Computed values

CaC2 (space group Pa-3) / r2SCAN meta-GGA / ΔH_f: -0.08 eV atom⁻¹; vs measured: CaC2 (C11, I4/mmm): formation enthalpy -59.8 kJ/mol (298 K)
GeWO4 (space group P-421m) / r²SCANh / ΔH_f: -1.89 eV atom⁻¹
HgZn2Se3 (space group P42/mnm) / r2SCAN meta-GGA / ΔH_f: -0.60 eV atom⁻¹
Na2Ni5O10 (space group C2/m) / r²SCAN+U / ΔH_f: -1.09 eV atom⁻¹
Bi(IO3)(SO4) (space group P21/c) / r²SCAN+rVV10 / ΔH_f: -1.13 eV atom⁻¹
Sr2Hg2Nb3O10 (space group I4/mmm) / r²SCAN+rVV10 / ΔH_f: -2.69 eV atom⁻¹
orthorhombic KNbO3 / r²SCAN+rVV10 / ΔH_f: -2.84 eV atom⁻¹; vs measured: formation enthalpy -1336 kJ/mol (orthorhombic perovskite, powder, 298 K, oxide melt solution calorimetry with thermochemical cycle)
Ti3Nb4WC8 (space group R-3m) / r2SCAN meta-GGA / ΔH_f: -0.71 eV atom⁻¹
lithium niobate-type MgGeO3 / HSE06 hybrid DFT / ΔH_f: -2.13 eV atom⁻¹; vs measured: MgGeO3 (phase not stated): formation enthalpy -1208.3 kJ/mol (298 K)
Tc3N (space group P-6m2) / r2SCAN meta-GGA / ΔH_f: -0.20 eV atom⁻¹
BaRh2Sb2 (space group I4/mmm) / r2SCAN meta-GGA / ΔH_f: -0.77 eV atom⁻¹
ZnGa2SnN4 (space group Pc) / HSE06 hybrid DFT / ΔH_f: -0.26 eV atom⁻¹
Sr2EuMgSi2O8 (space group P-1) / r2SCAN meta-GGA / ΔH_f: -3.24 eV atom⁻¹
PbS2 (space group P2) / optB86b-vdW / ΔH_f: -0.35 eV atom⁻¹
Bi2GaS4 (space group P-4m2) / r²SCAN+rVV10 / ΔH_f: -0.39 eV atom⁻¹
Zr3Os4Al (space group R-3m) / r2SCAN meta-GGA / ΔH_f: -0.57 eV atom⁻¹
SbAs (space group P63mc) / r²SCAN+D4 / ΔH_f: 0.01 eV atom⁻¹
YN (space group P63/mmc) / r2SCAN meta-GGA / ΔH_f: -1.60 eV atom⁻¹; vs measured: YN (fcc, Fm-3m): formation enthalpy -71.5 kcal/mol (298 K)
TaS3 (space group P-1) / vdW-DF3-opt2 / ΔH_f: -0.84 eV atom⁻¹
Pb3Rh2Se3 (space group R-3) / r²SCAN+rVV10 / ΔH_f: -0.41 eV atom⁻¹
Al3VO7 (space group R3m) / r2SCAN meta-GGA / ΔH_f: -3.00 eV atom⁻¹
ZnZr6Cl12 (space group R-3) / r2SCAN meta-GGA / ΔH_f: -1.77 eV atom⁻¹
K6CaCl8 (space group Fm-3m) / r2SCAN meta-GGA / ΔH_f: -2.35 eV atom⁻¹
tetragonal LiYF4 / r2SCAN meta-GGA / ΔH_f: -4.06 eV atom⁻¹
MgCdZnAs2 (space group I41/acd) / r2SCAN meta-GGA / ΔH_f: -0.39 eV atom⁻¹
Sr3Sn2O7 (space group Cmc21) / r2SCAN meta-GGA / ΔH_f: -2.58 eV atom⁻¹
KNa5(O2)3 (space group Amm2) / r2SCAN meta-GGA / ΔH_f: -1.17 eV atom⁻¹
NaLi11Ag6BiSb5 (space group Pmm2) / r2SCAN meta-GGA / ΔH_f: -0.47 eV atom⁻¹
Nb5TcNi2B6 (space group Cm) / r2SCAN meta-GGA / ΔH_f: -0.67 eV atom⁻¹
CaAl2Se4 (space group Cccm) / r²SCAN+rVV10 / ΔH_f: -1.40 eV atom⁻¹
In7As5S3 (space group R3m) / r2SCAN meta-GGA / ΔH_f: -0.48 eV atom⁻¹
In2TiMoO8 (space group P2) / r²SCANh / ΔH_f: -2.30 eV atom⁻¹